First-principles data

Q: What does DFT-PBEsol give for RhHg2 in P4/mmm, No. 123 (r2SCAN structure)?
A: The specific Sharvin conductance, (001) plane is 0.497 ×10¹⁵ S/m², the specific Sharvin conductance, (100) plane is 0.455 ×10¹⁵ S/m², the specific Sharvin conductance, (110) plane is 0.579 ×10¹⁵ S/m², the specific Sharvin conductance, (101) plane is 0.458 ×10¹⁵ S/m² and the specific Sharvin conductance, (111) plane is 0.441 ×10¹⁵ S/m².

Q: What does r2SCAN on HSE06 geometries give for the H_i–Mg_Si pair in 4H-silicon carbide (4H polytype, charge +1, spin 1, on the quasi-cubic site of Si, about Cs symmetry, nucleus: Mg with 4 C at 2.10 to 2.16 Å, part of the defect, 2.13 Å from the atom with the most spin)?
A: The ²⁵Mg nuclear quadrupole coupling constant is -2.33 MHz and the net spin within the atom's Voronoi cell is 0.083 electrons.

Task: estimate the PBE0-D3(BJ)//ωB97X-D3(BJ) result for the CCl3 + F⁻ channel of DEA to gaseous CFCl3 (remark: not checked against measurements).
Answer: thermodynamic energy threshold E_thr at 0 K 1.10 eV

Task: estimate the ωB97M-V without VV10//ωB97X-D3(BJ) result for gaseous C2N2 (name: cyanogen).
Answer: magnitude of the dipole moment 0.00 D and α_iso (static, electronic) 4.89 Å³

Q: What does PBEsol on rescaled r2SCAN geometries give for ditantalum nitride in P-31m, No. 162?
A: The E_f is -1.1 eV atom⁻¹.
Experimentally, Ta2N (P-31m) has a formation enthalpy of -270.7 kJ/mol (298.15 K, combustion bomb calorimetry).

Task: estimate the DFT-PBEsol result for the (335) surface of iridium in Fm-3m, No. 225 (unreconstructed, vicinal to (111)) (remark: not checked against measurements).
Answer: surface energy γ 3.1 J m⁻²

Q: What does RPBE-D3//r2SCAN+rVV10 give for N2O adsorbed on Si0.5Ge0.5(100) with OH on the Si and H on the Ge of each dimer, on alternate sides of the row (coverage 0.82 per nm², reacted: split into N2 (unbound) and O (on Si), 1 N-O bond opened) (remark: not checked against measurements; one random arrangement of the alloy; other products may be lower)?
A: The ΔE_ads, reactive, from the gas phase (exothermic < 0) is -3.95 eV.

Task: estimate the LAK on r2SCAN geometries result for an In atom (bonded to 5 O; 3.12 Å from the defect) at an O vacancy (charge +2; the missing O was bonded to 2 In and 2 Zn; nearest metals Zn at 2.3 Å, Zn at 3.1 Å, In at 3.1 Å and In at 3.2 Å) in amorphous InGaZnO4 with a low mass density of 5.24 g cm⁻³ (remark: such values missed their lab check, which had only other elements; a learned potential made the glass).
Answer: ¹¹⁵In nuclear quadrupole coupling constant (C_Q) -278 MHz

Task: estimate the rev-vdW-DF2//r2SCAN+rVV10 result for the reaction MoCl5 → MoCl4* + Cl* on a-SiO2 with a surface OH coverage of 4.1 per nm² (1.45 nm² cell) (remark: not checked against measurements; one patch of a glass that a learned potential made; the slab has a lower form).
Answer: reaction energy with the products still adsorbed, referenced to the separated reactants -0.88 eV

Task: estimate the DFT (r2SCAN) result for Mg-doped GaAs (F-43m, 8.1×10²⁰ cm⁻³, 3.7% of Ga sites substituted) (periodic array of neutral dopants, at the undoped r2SCAN lattice, no spin-orbit coupling) (remark: not checked against measurements).
Answer: impurity scattering potential for holes (rms matrix element times cell volume) at q = 0.64 Å⁻¹ and 0.34 eV from the valence band edge 29 eV Å³

Q: What does ωB97M-V//ωB97X-D3(BJ) give for the gas-phase dissociative ionization e⁻ + TiCl4(PMe3) → TiCl4⁺ + PMe3 + 2 e⁻ (remark: not checked against measurements)?
A: The thermodynamic energy threshold E_thr at 0 K is 12.14 eV.

Q: What does r2SCAN-D4/SMD//B3LYP-D4 give for HF2⁻-induced splitting of Si(OH)3-SnH3 (SiGeSn model cluster) at its Si–Sn bond under aqueous conditions (3 further explicit waters, etchant at 1 mol/L, associative path) (remark: this method missed its lab check)?
A: The G_rel of the reactant complex (RC) at 25 °C, with the infinitely separated reactants set to zero is -0.1 kJ mol⁻¹, the Gibbs free energy of the first transition state (Si-F bond formation) relative to the separated reactants at 25 °C is 36.4 kJ mol⁻¹, the ΔG of the first intermediate (adduct) vs. separated reactants at 25 °C is 14.5 kJ mol⁻¹, the ΔG of the second intermediate vs. separated reactants (bond broken, new group bound to the center, 25 °C) is -42.8 kJ mol⁻¹, the relative Gibbs energy of the third transition state (hydrogen transfer, 25 °C, separated reactants = 0) is -31.6 kJ mol⁻¹ and the G_rel of the product complex (25 °C, reference: infinitely separated reactants) is -98.3 kJ mol⁻¹.

Q: What does r2SCAN+rVV10 give for a free-standing Hf0.5Zr0.5O2 slab (parent phase: antipolar orthorhombic Pbca, orientation: (010), cation layers: 6) (indexed on a 10.0 × 5.2 × 5.1 Å cell, Hf and Zr in alternate planes, at -1.5% biaxial strain, bare) (remark: not checked against measurements)?
A: The average nearest-neighbour bond length in cation plane 1 starting from the higher-vacuum-level face is 2.059 Å, the average nearest-neighbour bond length in cation plane 2 starting from the higher-vacuum-level face is 2.123 Å, the average nearest-neighbour bond length in cation plane 3 starting from the higher-vacuum-level face is 2.131 Å, the average nearest-neighbour bond length in cation plane 4 starting from the higher-vacuum-level face is 2.131 Å, the average nearest-neighbour bond length in cation plane 5 starting from the higher-vacuum-level face is 2.124 Å and the average nearest-neighbour bond length in cation plane 6 starting from the higher-vacuum-level face is 2.059 Å.

Q: What does transition-state theory on rev-vdW-DF2//r2SCAN+rVV10 give for the reaction [C4H9S]* + Hf(NMe2)4 → NMe2* + [C4H9S]Hf(NMe2)3 (Hf(NMe2)4 = tetrakis(dimethylamido)hafnium) at a full inhibitor layer of butanethiol (bound by BuSH + OH* → C4H9S* + H2O; 3.0 per nm²) on hydroxylated m-ZrO2(-111) with 4.5 bridging OH/nm² (1.33 nm² cell, gas at 10 Pa) (remark: not checked against measurements; in the adsorbed product the ligand only bridges to the surface; no saddle was found; the products lie above the transition state; with estimated vibrations)?
A: The log10 of the site-normalised net rate (s⁻¹) at 150 °C, parallel reactions not considered is -6.0, the log10 of the site-normalised net rate (s⁻¹) at 250 °C, parallel reactions not considered is -6.3 and the log10 of the site-normalised net rate (s⁻¹) at 350 °C, parallel reactions not considered is -6.5.

Q: What does DFT-PBEsol give for a (001) superlattice of perovskite SrTiO3 and CaZrO3 (1 and 1 cation planes in turn, stress-free, space group Pc, pseudocubic axes a ≤ b, single domain at 0 K and fixed strain) (remark: the same calculation in r2SCAN+rVV10 missed its lab check; the cell is polar, so this may be a frozen ferroelectric's response; omits the quantum motion that keeps real SrTiO3 non-polar)?
A: The εr (E ⊥ layers, between ±1 MV/cm) is 85.4, the polarization induced by 1 MV/cm (normal to the layers, in the stiffer sense) is 6.71 μC/cm², the energy density stored at 1 MV/cm (normal to the layers, in the stiffer sense) is 3.25 J/cm³, the polarization induced by 1 MV/cm (normal to the layers, in the softer sense) is 8.23 μC/cm² and the energy density stored at 1 MV/cm (normal to the layers, in the softer sense) is 4.27 J/cm³.

Task: estimate the rev-vdW-DF2 result for solid Zn2(C8H18NO)2(Et)2 (C8H18NO has SMILES CC(CN(C)C)C(C)(C)[O-]) (molecular crystal, space group P21/c, 2 formula units per primitive cell).
Answer: average Zn–O bond length 2.012 Å, average Zn–C bond length 1.978 Å, average Zn–N bond length 2.219 Å, closest approach of hydrogen atoms in different molecules 2.21 Å, nearest C–H distance between neighboring molecules 2.87 Å and closest approach of carbon atoms in different molecules 3.60 Å

Q: What does r2SCAN+rVV10 give for (cyclopentadienyl)trimethoxohafnium adsorbed on a full inhibitor layer of acetic acid (bound by AcOH → C2H3O2* + ½ H2; 7.6 per nm²), less one molecule per cell, on bare ruthenium(0001) (1.57 nm² cell) (remark: not checked against measurements)?
A: The energy change on adsorption of the intact molecule (negative if bound) is -0.88 eV.

Task: estimate the DD-RSH-CAM + a hydrogenic model with r2SCAN's band mass result for F_N in tantalum(V) nitride in Cmcm, No. 63 (on the 8f site with 3 Ta neighbours at a mean 2.01 Å).
Answer: (1+/2+) thermodynamic transition level above the valence band edge 2.29 eV, (1+/2+) thermodynamic transition level below the conduction band edge 0.01 eV, (0/1+) thermodynamic transition level above the valence band edge 2.30 eV and (0/1+) thermodynamic transition level below the conduction band edge 0.00 eV

Q: What does DFT (r2SCAN) give for HfO2:Ca (Pca2₁, 6.25% cation-site substitution, 3.12% of O sites vacant for charge balance) ((111) film at +2% biaxial strain, one quasi-random Hf30Ca2O62 cell, single domain, axis 1 the long one and 3 along the polarization as counted from fluorite) (remark: not checked against measurements)?
A: The stiffness coefficient C11 is 253 GPa, the stiffness coefficient C22 is 358 GPa, the stiffness coefficient C33 is 367 GPa, the stiffness coefficient C23 is 110 GPa, the stiffness coefficient C13 is 68 GPa and the stiffness coefficient C12 is 93 GPa.

Task: estimate the DFT (r2SCAN) result for Co at the Σ11 (332)[1-10] symmetric tilt grain boundary in fcc Cu (one solute atom per 1.20 nm²) (remark: this method missed its lab check).
Answer: energy change on moving the solute from a substitutional site in bulk Cu to the most stable segregation site 0.00 eV

Q: What does DFT (r2SCAN) give for the 12 non-hydroxyl O atoms (those within 4 Å of the defect) at interstitial H (charge -1; as a hydroxyl; nearest metals Ga at 2.4 Å, In at 2.7 Å, In at 2.8 Å, Ga at 3.1 Å and Zn at 3.4 Å) in a-InGaZnO (In:Ga:Zn = 1:3:2) (remark: not checked against measurements; a learned potential made the glass; metals trap two of the electrons, and in HSE06 such forms are almost never as stable as charge +1; without the cell's charged background, about 0.2 eV higher per unit of positive charge)?
A: The mean O 1s binding energy shift in the initial-state approximation, relative to the same atoms without the defect is -0.01 eV.

Q: What does ωB97M-V/SMD//B3LYP-D4 give for aqueous Si(OSiH3)3-GeH3 (before any attack on the bond shown by the dash)?
A: The WBI(Si–Ge_leaving) is 0.91, the charge of the central Si in Knizia's intrinsic atomic orbital scheme is 1.56 e, the IAO charge on the leaving Ge is 0.18 e, the E(HOMO) is -10.067 eV and the LUMO energy level (E_LUMO, potentially a diffuse state) is 0.827 eV.

Q: What does r2SCAN+rVV10 give for a free-standing (-201) nanosheet of β-Ga2O3 (C2/m) containing 6 layers of cations (indexed on a 12.2 × 3.0 × 5.8 Å cell, 2×1 cell, with 2 HF taken up on each face per 45 Å² cell) (remark: not checked against measurements)?
A: The average M–OH bond length for surface OH coordinated to 2 cations is 2.00 Å, the average Bader charge per surface OH group with 2 cation neighbors is -0.64 e, the average M–OH bond length for surface OH coordinated to 3 cations is 2.06 Å and the average Bader charge per surface OH group with 3 cation neighbors is -0.65 e.

Task: estimate the ωB97M-V with measured sublimation enthalpies and rev-vdW-DF2's formation energy of the solid result for the reaction TaI5(g) + 13/12 Si3H8(g) → TaSi2(s) + 5/4 SiI4(g) + 13/3 H2(g) (remark: this method missed its lab check).
Answer: change in enthalpy on reaction, ΔH, at 298 K -2.86 eV